First-principles data

DFT-PBEsol run on AgCu2Al (Pmm2) finished: density of electronic states g(E) within roughly 0.2 eV on either side of the Fermi level = 0.269 states/eV per atom, ⟨vF⟩ = 10.68 10⁵ m/s, G_Hill = 34.86 GPa, Young's modulus (Voigt–Reuss–Hill average) = 96.29 GPa, orientationally averaged unscreened plasma frequency = 8.188 eV, directionally averaged resistivity–mean free path product = 8.291 10⁻¹⁶ Ω m²
rev-vdW-DF2 run on CuGe2La2Pd (P-6m2), at 6 GPa (remark: doubtful: the pseudopotential, basis or grid may have caused an error) finished: lowest optical-branch frequency at the BZ center (negative for an imaginary mode) = -67.00 cm⁻¹
DFT-PBEsol run on CsPbRbS4Zn2 (Cm) finished: hole effective mass mh* harmonically averaged over directions = 1.135 m₀, G_Hill = 17.65 GPa, Young's modulus (Voigt–Reuss–Hill average) = 44.36 GPa, maximum phonon frequency at Γ (simulation cell) = 319.1 cm⁻¹, mixing energy relative to Cs2PbZn2S4 and Rb2PbZn2S4 in the C2/m structure = 1.935 meV atom⁻¹, Poisson's ratio νH in the Hill approximation = 0.256
WC run on C2Ga2TaV3 (P3m1) finished: density of electronic states g(E) within roughly 0.2 eV on either side of the Fermi level = 0.558 states/eV per atom
DFT-r2SCAN run on Y2ScPt6Pd3 (C2/m), -0.75% biaxial strain in the (010) plane finished: lowest optical-branch frequency at the BZ center (negative for an imaginary mode) = 75.60 cm⁻¹
DFT-HSE06 run on GeSi7Sn2 (Imm2) finished: calculated bandgap energy = 0.62 eV
DD-RSH-CAM run on rock-salt FK, +1.6% biaxial strain in the (111) plane finished: calculated bandgap energy = 12.40 eV; vs experiment: unstrained FK (rocksalt, Fm-3m): band gap 10.7 eV
DFT-r2SCAN run on BaSi16Sr7 (Pm) finished: calculated bandgap energy = 0.85 eV
DFT (LDA) run on InPd2 (R3m) finished: density of electronic states g(E) within roughly 0.2 eV on either side of the Fermi level = 0.493 states/eV per atom
DFT-PBEsol run on V5Cu (Cmmm) finished: lowest optical-branch frequency at the BZ center (negative for an imaginary mode) = 141.4 cm⁻¹
DFT-HSE06 run on KRbAg2O4 (Amm2), at 7.5 GPa finished: calculated Eg (direct) = 2.702 eV
DFT-r2SCAN run on AlAsHNa (P6_3mc) finished: calculated bandgap energy = 2.50 eV
DFT-PBEsol run on MnO6SnSr2 (I4/m), -1.2% biaxial strain in the (001) plane finished: lowest optical-branch frequency at the BZ center (negative for an imaginary mode) = 82.84 cm⁻¹
DFT-PBEsol run on CsNa2BiBr6 (R3), +2.4% biaxial strain in the (0001) plane finished: volume = 35.6 Å3/atom
DFT-HSE06 run on Au2CuIn2Pd (P-4m2) finished: density of electronic states g(E) within roughly 0.2 eV on either side of the Fermi level = 0.297 states/eV per atom, elastic stiffness constant C11 = 80.67 GPa, elastic stiffness constant C12 = 93.75 GPa, elastic stiffness constant C13 = 91.19 GPa, elastic stiffness constant C33 = 115.7 GPa, elastic stiffness constant C44 = 30.64 GPa
DFT-PBEsol run on AgO3Sb (C2/m) finished: bulk modulus B0 = 94 GPa
r2SCAN+rVV10 run on Al2As5In4P (P3m1) finished: volume = 25.8 Å3/atom
DFT-PBEsol run on AgCoTi (I4mm) (remark: without LO-TO splitting) finished: highest optical phonon frequency at Γ = 274 cm⁻¹
rSCAN run on C3Cr4NTi4 (I4mm) (remark: doubtful: it includes the strain energy of another functional's geometry) finished: E_form = -0.75 eV/atom
DFT-PBEsol run on Ba2O3Zn (Immm) (remark: without LO-TO splitting) finished: highest optical phonon frequency at Γ = 418 cm⁻¹
DFT-PBEsol run on gamma-GeMg2O4 (remark: without LO-TO splitting) finished: highest optical phonon frequency at Γ = 745 cm⁻¹; vs experiment: highest zone-centre phonon 777 cm⁻¹ (powder, Raman)
DFT-r2SCAN run on CaO2 (Cmcm), +3% biaxial strain in the (001) plane finished: lowest optical-branch frequency at the BZ center (negative for an imaginary mode) = 48.11 cm⁻¹
DFT-PBEsol run on Hg3MgTe5Zn (R3m), +2.4% uniaxial strain along [11-20], other dimensions held (remark: doubtful: the gap is so narrow that the bands may be crossed or inverted) finished: calculated bandgap energy = 0.02 eV
HISS run on InLa6Tl3 (Pmm2) (remark: doubtful: it relaxed to a cell whose proportions differ from the given one's by over 8%) finished: density of electronic states g(E) within roughly 0.2 eV on either side of the Fermi level = 0.673 states/eV per atom